Simulation summary

With DFT (PBEsol), we obtain for Sc3CoGa3Ge2 [P-62m] a volume per atom of 16.3 Å³/atom.
Calculations on krypton (Kr) [Fm-3m] (at 4.5 GPa) with HSE06+D3 yield a volume per atom of 32.7 Å³/atom.
Calculations on Zr2ScCo3 [Immm] with r2SCAN meta-GGA yield a volume per atom of 15.6 Å³/atom.
Calculations on barium hexafluorosilicate (BaSiF6) [Fm-3m] with DFT (PBEsol) yield a volume per atom of 19.4 Å³/atom. Experiment gives BaSiF6 (R-3m) a volume of 13.08 Å³/atom (diffraction).
With r2SCAN meta-GGA, we obtain for Ta3W13 [Amm2] a volume per atom of 16.3 Å³/atom.
Calculations on ZrGe2SSe5 [Cm] with rev-vdW-DF2 yield a volume per atom of 24.0 Å³/atom.
With DFT (PBEsol), we obtain for T1-phase sodium niobate a volume per atom of 11.8 Å³/atom. Experimentally, NaNbO3 (Pbcm) has a volume of 11.89 Å³/atom (diffraction).
Calculations on hafnium nitride (HfN) [P-62m] (-1.5% biaxial strain in the (0001) plane) with r2SCAN meta-GGA yield a volume per atom of 12.3 Å³/atom. In experiments on unstrained HfN (Fm-3m), the volume is 11.53 Å³/atom (diffraction).
Calculations on CuAg3Si2Se6 [P1] (at 2 GPa) with PET-OMat-S (machine-learned potential) yield a volume per atom of 23.3 Å³/atom.
With DFT (PBEsol), we obtain for YPb3 [Pm-3m] a volume per atom of 27.8 Å³/atom. Experiment gives it a volume of 28.05 Å³/atom (diffraction).
Calculations on Ti2TaRu [Ama2] with r2SCAN meta-GGA yield a volume per atom of 16.1 Å³/atom.
Calculations on β-molybdenum disilicide [P6222] with DFT (PBEsol) yield a volume per atom of 13.2 Å³/atom. In the lab, MoSi2 (I4/mmm) shows a volume of 13.42 Å³/atom (diffraction).
Calculations on BeHgGe2P4 [Aem2] with PET-MAD-S 1.6 (machine-learned potential) yield a volume per atom of 19.9 Å³/atom.
With LAK, we obtain for ScInN2 [Cm] a volume per atom of 12.4 Å³/atom.
Calculations on CuNi5Sb2 [I4/mmm] with MACE-MPA-0 (machine-learned potential) yield a volume per atom of 13.2 Å³/atom.
Calculations on Ag2GeSiTe4 [Fmm2] (-2% uniaxial strain along [001]) with r2SCAN meta-GGA yield a volume per atom of 30.4 Å³/atom.
Calculations on W2V2STe7 [P3m1] (-2% biaxial strain in the (0001) plane) with rev-vdW-DF2 yield a volume per atom of 23.5 Å³/atom.
Calculations on SrMg5P4 [P-3m1] with r2SCAN meta-GGA yield a volume per atom of 21.2 Å³/atom.
With r2SCAN meta-GGA, we obtain for Fe2V2O7 [C2/c] a volume per atom of 13.1 Å³/atom.
Calculations on Cu2SnSiP4 [Ama2] with DFT (PBEsol) yield a volume per atom of 19.0 Å³/atom.
With DFT (PBEsol), we obtain for In2Pb5 [R-3m] a volume per atom of 28.9 Å³/atom.
With GAM, we obtain for In2B2PAs3 [Cm] a volume per atom of 20.3 Å³/atom.
Calculations on TaCr2AlC2 [P63/mmc] with PET-OMat-S (machine-learned potential) yield a volume per atom of 11.6 Å³/atom.
Calculations on C20H8N2S4 [P21] (at 3 GPa) with rev-vdW-DF2 yield a volume per atom of 10.4 Å³/atom. In the lab, C20H8N2S4 (P21) at ambient pressure shows a volume of 12.16 Å³/atom (298 K, diffraction).